Computed values

## trigonal MoS₅Se₃W₃ [P3m1]
r²SCAN+D3(BJ) results
volume: 19 Å³/atom

## rhombohedral intermetallic AgZn₂Ga [R3m]
DFT (LDA) results
formation energy: 0.0 eV/atom

## cubic intermetallic ScAgCuZn [F-43m]
HSEsol results
remark: without LO-TO splitting
highest zone-center phonon frequency: 244 cm-1

## hexagonal intermetallic Ti₅Zr [P-62m]
PET-OMAD-S (machine-learned potential) results
volume: 18 Å³/atom

## cubic ordered TaW₀.₅Mo₀.₅ [Fm-3m]
SevenNet-l3i5 (machine-learned potential) results
formation energy: -0.2 eV/atom

## cubic intermetallic TaHfWMo [F-43m]
mBEEF results
density of states within about 0.2 eV of the Fermi level: 1.081 states/eV per atom
mean Fermi velocity: 5.809 10⁵ m/s

## LiSePS [Pm]
DFT (PBEsol) results
bulk modulus: 36 GPa

## CaPt3P [P4mm]
hybrid DFT (HSE06) results
remark: without LO-TO splitting
highest zone-center phonon frequency: 456 cm-1

## tetragonal intermetallic Pd₂FeAu [P4/mmm]
DFT (PBEsol) results
remark: without LO-TO splitting
highest zone-center phonon frequency: 257 cm-1

## trigonal silver aluminum sulfide [P3m1]
hybrid DFT (HSE06) results
computed band gap: 2.9 eV
experiment: AgAlS2 (I-42d): band gap 3.19 eV (single crystal, 300 K, thermoreflectance)

## tetragonal CaNiZnSi₂ (calcium nickel zinc silicide) [I-4m2]
DFT (PBEsol) results
remark: without LO-TO splitting
highest zone-center phonon frequency: 415 cm-1

## orthorhombic Cd₄HgS₄Te [Imm2], -1% biaxial strain in the (001) plane
Stillinger-Weber (force field) results
volume: 26 Å³/atom

## AgPbBi [C2/m]
MACE-MPA-0 (machine-learned potential) results
shear modulus (Hill average): 7.98 GPa
Young's modulus (Hill average): 22.52 GPa
Poisson's ratio (Hill average): 0.410
longitudinal speed of sound in a polycrystal: 2.314 km/s
transverse speed of sound in a polycrystal: 0.903 km/s
elastic Debye temperature: 98.50 K

## cubic intermetallic HfPdAgAl [F-43m]
PBEsol+SOC results
volume: 17 Å³/atom

## hexagonal N₂SeSnV₄ [P-6m2]
DFT (PBEsol) results
density of states within about 0.2 eV of the Fermi level: 0.927 states/eV per atom
spin polarisation near the Fermi level: 10.03 %
shear modulus (Hill average): 49.15 GPa
Young's modulus (Hill average): 133.7 GPa
elastic constant C11: 198.3 GPa
elastic constant C12: 143.9 GPa

## monoclinic Al₃As₄Ga₃Sb₂ [Cm]
HISS+SOC results
mean electron effective mass: 0.11 m_e

## rhombohedral ScTiP₂ (scandium titanium phosphide) [R-3m], at 10 GPa
DFT (PBEsol) results
density of states within about 0.2 eV of the Fermi level: 0.457 states/eV per atom
mean Fermi velocity: 4.811 10⁵ m/s

## tetragonal CsZn₄BiAs₂ (cesium zinc bismuth arsenide) [P4/mmm], at 2 GPa
DFT (PBEsol) results
remark: without LO-TO splitting
highest zone-center phonon frequency: 217 cm-1

## trigonal Ca₃Hf₂PbO₉ (calcium hafnium lead oxide) [P-3m1]
TM results
volume: 14 Å³/atom

## orthorhombic Hg₂MgSSe₂ [Immm]
DFT (r2SCAN) results
computed band gap: 0.0 eV

## NaLiZrSe3 [C2/m], -0.8% biaxial strain in the (001) plane
PET-MAD-S 1.6 (machine-learned potential) results
lowest optical phonon at the zone centre (negative if imaginary): 57.75 cm⁻¹

## TiN [P-6m2], on the lattice of MoN
hybrid DFT (HSE06) results
density of states within about 0.2 eV of the Fermi level: 0.106 states/eV per atom
spin polarisation near the Fermi level: -22.77 %
largest spin moment on one atom: 0.664 μB

## trigonal C₆HfNb₃Si₂ [P3m1]
MACE-MPA-0 (machine-learned potential) results
remark: without LO-TO splitting
highest zone-center phonon frequency: 561 cm-1

## orthorhombic Ba₄Li₃AgSb₄ (barium lithium silver antimonide) [Imm2]
hybrid DFT (HSE06) results
computed smallest direct gap: 1.347 eV

## tetragonal Ni₂As (nickel arsenide) [P4/nmm], on the lattice of Cu2As
DFT (r2SCAN) results
density of states within about 0.2 eV of the Fermi level: 0.963 states/eV per atom
Drude plasma energy (mean over directions): 4.495 eV
Drude plasma energy (in the basal plane): 4.790 eV
Drude plasma energy (along c): 3.838 eV
resistivity times mean free path, ρλ (mean over directions): 8.390 10⁻¹⁶ Ω m²
resistivity times mean free path, ρλ (in the basal plane): 7.616 10⁻¹⁶ Ω m²

## triclinic AlAs₄Ga₄InN₂ [P1]
hybrid DFT (HSE06) results
density of states within about 0.4 eV of the Fermi level: 0.024 states/eV per atom
energy of mixing from Ga2AlNAs2 and Ga2InNAs2 in the Cm structure: 6.303 meV/atom

## orthorhombic Hg₃S₂Se₂Zn [Cmm2]
PET-OMAD-S (machine-learned potential) results
lowest optical phonon at the zone centre (negative if imaginary): 17.58 cm⁻¹

## cubic intermetallic Ta₂MoIr [Fm-3m]
r²SCAN+SOC results
formation energy: -0.5 eV/atom

## NaTlO2 [R3m]
PET-OMAD-S (machine-learned potential) results
remark: without LO-TO splitting
highest zone-center phonon frequency: 423 cm-1

## BaLaNi2Bi2 [P-3m1]
hybrid DFT (HSE06) results
remark: without LO-TO splitting
highest zone-center phonon frequency: 173 cm-1

## orthorhombic InGaS₃ (indium gallium sulfide) [Cmc2₁], -3% uniaxial strain along [100], other dimensions held
r²SCAN+D3(BJ) results
mean distance to the nearest neighbour: 2.315 Å
shortest distance from S to its first shell of neighbours: 2.224 Å
longest distance from S to its first shell of neighbours: 2.646 Å

## GaAl3N3As [Pm]
hybrid DFT (HSE06) results
remark: doubtful: it includes the strain energy of another functional's geometry
formation energy: -0.7 eV/atom